Calculated properties

compound & symmetry & system & theory & remark & result & experiment \\
\hline
SrMnSb2 & P4/nmm, tetragonal & biaxial ε_∥ = +0.75%, (001) plane & HISS & - & magnetic moment per atom 0.00 μ_B/atom & - \\
VTaNbN3 & P3m1 & - & GGA-PBEsol & - & cell parameter a 3.035 Å; lattice parameter c 7.414 Å; theoretical density 10.30 g/cm3; average distance from each atom to its closest neighbor 2.126 Å & - \\
MgLi5 & P-62m, hexagonal & - & DFT-LDA & - & calculated band gap 0.00 eV & - \\
Nb4Co3Ni3Cu2 & Pm, monoclinic & biaxial ε_∥ = +1.6%, (001) plane & PET-MAD-S 1.6 (machine-learned potential) & - & mean atomic volume 13.1 Å3/atom & - \\
Y6NiGe2 & P-62m & -1% biaxial strain in the (10-10) plane & HISS & - & mean density of states in a window of roughly ±0.2 eV centred on E_F 1.006 states/eV per atom & - \\
Pb3ZnSe2Te2 & R-3m, rhombohedral & - & GFN1-xTB (tight binding) & - & mean atomic volume 26.9 Å3/atom & - \\
Ni6BBi2 & Fm-3m & - & GGA-PBEsol & - & mean density of states in a window of roughly ±0.2 eV centred on E_F 0.869 states/eV per atom; G_H 26.92 GPa; modulus of elasticity (Hill average) 76.41 GPa; C11 211.4 GPa; C12 130.1 GPa; C44 20.31 GPa & - \\
PbInAlF6 & P312, trigonal & - & vdW-DF-C09 & - & ΔE_f -2.79 eV/atom & - \\
C2H4FNS & P-1, triclinic & - & rev-vdW-DF2 & - & mean atomic volume 11.1 Å3/atom & - \\
TiCu3 & Fm-3m, cubic & - & RPA@r2SCAN & - & ΔE_f -0.05 eV/atom & - \\
fcc Ar & Fm-3m & - & DFT-LDA & - & m_e* 0.50 mₑ & electron mass 0.45 m_e (solid, from Wannier series of CH3I impurity, impurity exciton spectra) \\
Ca2ZrO4 & I4/mmm, tetragonal & - & GGA-PBEsol & doubtful & m_e* 0.52 mₑ & - \\
Hg4SrAs2 & R-3m, rhombohedral & -0.8% strain applied along the [11-20] axis & r²SCAN & - & cell parameter a 5.040 Å; lattice parameter c 24.54 Å; theoretical density 9.666 g/cm3; average distance from each atom to its closest neighbor 2.928 Å; minimum first-shell distance around As 2.834 Å; distance from arsenic to the furthest atom in its first coordination sphere 3.612 Å & - \\
Ta2SnTe3S3 & Cm, monoclinic & - & optPBE-vdW & doubtful & mean density of states in a window of roughly ±0.2 eV centred on E_F 0.384 states/eV per atom & - \\
Co2TiSi2 & I4/mmm, tetragonal & - & DFT-LDA & - & ΔE_f -0.73 eV/atom & - \\
Mg4S2I3Br & Cm & - & EV93 & - & directional harmonic mean hole mass ⟨1/m_h*⟩⁻¹ 0.599 mₑ & - \\
Li2HgSiSe3Te & P1, triclinic & P1 chemical order, 67% hetero-pairs & HSE & doubtful: it includes the strain energy of another functional's geometry & energy relative to the Cm ordering -8.795 meV/atom & - \\
ordered Ta0.2Nb0.8 & I4/m, tetragonal & - & r²SCAN & - & mean atomic volume 18.0 Å3/atom & - \\
Ru2Mn & P-3m1, trigonal & - & GGA-PBEsol & not the ground state & magnetic moment per atom 0.87 μ_B/atom & - \\
BaIn & P-1, triclinic & - & HSE & - & mean density of states in a window of roughly ±0.4 eV centred on E_F 0.474 states/eV per atom & - \\
double perovskite Ba2GdSbO6 & - & - & GGA-PBEsol & doubtful & directional harmonic mean hole mass ⟨1/m_h*⟩⁻¹ 1.195 mₑ & - \\
IrGe & Pnma & at 9 GPa & DFT-LDA & - & calculated band gap 0.00 eV & IrGe (Pnma) at ambient pressure: band gap 0 eV (a metal, no gap) \\
ZrAgAl & P-62m, hexagonal & - & DFT-LDA & - & mean atomic volume 17.8 Å3/atom & - \\
LaNi2N4 & I41/a & - & r²SCAN & - & mean density of states in a window of roughly ±0.4 eV centred on E_F 0.902 states/eV per atom; G_H 23.89 GPa; modulus of elasticity (Hill average) 67.78 GPa; C11 163.6 GPa; C12 85.29 GPa; C13 135.4 GPa & - \\